First-principles data

HSE06 predicts that CrCu4 [C2/m] has an electronic density of states near the Fermi level (within about 0.4 eV) of 0.421 states/eV per atom. r2SCAN gives molybdenum arsenide (MoAs) [P-6m2, #187] an electronic density of states near the Fermi level (within about 0.4 eV) of 0.454 states/eV per atom, an isotropic shear modulus μ (Hill approximation) of 117.4 GPa, an E_VRH of 293.6 GPa, an elastic constant C11 of 295.0 GPa, an elastic constant C12 of 108.7 GPa and an elastic constant C13 of 145.1 GPa. LAK gives Cd4S2TeSe [I-4m2, #119] an electronic density of states near the Fermi level (within about 0.4 eV) of 0.179 states/eV per atom. BEEF-vdW predicts that intermetallic BaZn [Cmcm, #63] has an electronic density of states near the Fermi level (within about 0.4 eV) of 1.048 states/eV per atom and a total energy with respect to the CsCl structure type of 37.66 meV atom⁻¹. PBEsol gives CaLa2SnN [P4/mmm] an electronic density of states near the Fermi level (within about 0.4 eV) of 0.485 states/eV per atom. HSE12 gives V3Zr3C5N [P4/mmm, #123] (keeping the Ti3V3C5N lattice) an electronic density of states near the Fermi level (within about 0.4 eV) of 0.285 states/eV per atom. r2SCAN gives manganese iron silicide (MnFeSi8) [Cmmm, #65] an electronic density of states near the Fermi level (within about 0.4 eV) of 0.330 states/eV per atom, a DOS spin polarization near EF of -12.77 %, a maximum zone-centre vibrational frequency of the computational cell of 442.0 cm-1, a largest atomic spin magnetic moment of 1.393 μ_B and an excess enthalpy over a mechanical mixture of I4/mmm FeSi4 and I4/mmm MnSi4 of 2.563 meV atom⁻¹. r2SCAN+SOC gives ZrHfAsP [R3m, #160] an electronic density of states near the Fermi level (within about 0.4 eV) of 0.197 states/eV per atom. HSE06 predicts that TiTa2CN2 [Ama2, #40] has an electronic density of states near the Fermi level (within about 0.4 eV) of 0.262 states/eV per atom. r2SCAN+rVV10 gives magnesium titanium oxide (MgTi2O4) [Fd-3m, #227] (-1% [001] uniaxial strain) an electronic density of states near the Fermi level (within about 0.4 eV) of 0.586 states/eV per atom. r2SCAN+D3(BJ) gives Re3S3Se2Te [Cm, #8] an electronic density of states near the Fermi level (within about 0.4 eV) of 0.343 states/eV per atom and a maximum zone-centre vibrational frequency of the computational cell of 408.4 cm-1. MGGAC predicts that calcium tantalum niobium arsenide (Ca4TaNbAs6) [C2, #5] has an electronic density of states near the Fermi level (within about 0.4 eV) of 0.131 states/eV per atom. optB88-vdW gives intermetallic HfSc3Co2 [Fmm2, #42] an electronic density of states near the Fermi level (within about 0.4 eV) of 1.159 states/eV per atom. HSE06 predicts that manganese boride (MnB2) [Cmmm, #65] (remark: not the ground state; doubtful: it relaxed to a cell whose proportions differ from the given one's by over 8%) has an electronic density of states near the Fermi level (within about 0.4 eV) of 0.271 states/eV per atom, a DOS spin polarization near EF of 20.18 % and a largest atomic spin magnetic moment of 4.004 μ_B. In experiments on MnB2 (P6/mmm), the ordered moment is 2.6 μB (for Mn, by neutron diffraction). r2SCAN+SOC predicts that AlInBSb3 [Cm, #8] has an electronic density of states near the Fermi level (within about 0.4 eV) of 0.078 states/eV per atom. TM gives hafnium zirconium niobium nitride (Hf2Zr3NbN6) [P-62m, #189] an electronic density of states near the Fermi level (within about 0.4 eV) of 0.323 states/eV per atom.